Calculated properties

| formula | symmetry | case | theory | remark | highest-frequency Γ mode without LO–TO splitting [cm^-1] | experiment |
|---|---|---|---|---|---|---|
| Pb3SnS4 | C2/m | -0.75% biaxial strain in the (001) plane | PBEsol | without LO-TO splitting | 234 | - |
| ordered ZnS0.8Te0.2 | R3m | at a pressure of 3 GPa | PBEsol | without LO-TO splitting | 355 | - |
| Ta3Ni | P4/mmm | - | PET-OMat-S (machine-learned potential) | without LO-TO splitting | 187 | - |
| Ca4Nb2Se9 | P63/m | - | r²SCAN | without LO-TO splitting | 282 | - |
| MoNi3 | Pm-3n | - | PBEsol | without LO-TO splitting | 412 | - |
| Ti2CSb | P63/mmc | - | LDA | without LO-TO splitting | 618 | - |
| GeBiSe3 | R-3 | - | r2SCAN+D3(BJ) | without LO-TO splitting | 321 | - |
| YAl2S3 | P-3m1 | - | PET-OMat-S (machine-learned potential) | without LO-TO splitting | 325 | - |
| SrZrP2O8 | P-3m1 | - | LDA | without LO-TO splitting | 1210 | - |
| coloradoite (HgTe) | - | uniaxial strain ∥ [110]: -1% | PBEsol | without LO-TO splitting | 111 | HgTe (zinc blende, F-43m): highest zone-centre phonon = 116 cm⁻¹ (film, 1.5 K, resonant Raman scattering) |
| Sb4S5 | P21 | - | PET-OMAD-S+D3(BJ) (machine-learned potential) | without LO-TO splitting | 351 | - |
| CrZnAl2 | I-4m2 | - | r²SCAN | doubtful: a missing or small moment may come from starting with too little spin, or none; without LO-TO splitting | 360 | - |
| ordered In0.75Al0.25As | I-42m | - | r²SCAN | without LO-TO splitting | 341 | - |
| hexagonal MnCoGe | P63/mmc | -1.5% uniaxial strain along [11-20] | SevenNet-0 (machine-learned potential) | without LO-TO splitting | 264 | - |
| PbCdSnS3 | P3m1 | +1.5% (0001) biaxial strain, out-of-plane dimension fixed | SevenNet-0 (machine-learned potential) | without LO-TO splitting | 235 | - |
| ordered Ba0.5Ca0.5F | R-3m | - | SevenNet-l3i5+D3(BJ) (machine-learned potential) | without LO-TO splitting | 318 | - |